Calculated properties

Q: What does GGA-PBEsol give for NbRu2Ti [Fm-3m]?
A: The lowest optical phonon frequency at Γ (imaginary shown as negative) is 178.5 cm^-1.

Task: estimate the HSE06@PBE result for MgZn4O5 [P3m1] (P3m1-ordered, unlike-pair fraction 10%).
Answer: computed minimum direct band gap 2.737 eV
In experiments on Zn0.8Mg0.2O (alloy, Fm-3m), the smallest direct gap is 4.73 eV (film, abstract says band gap).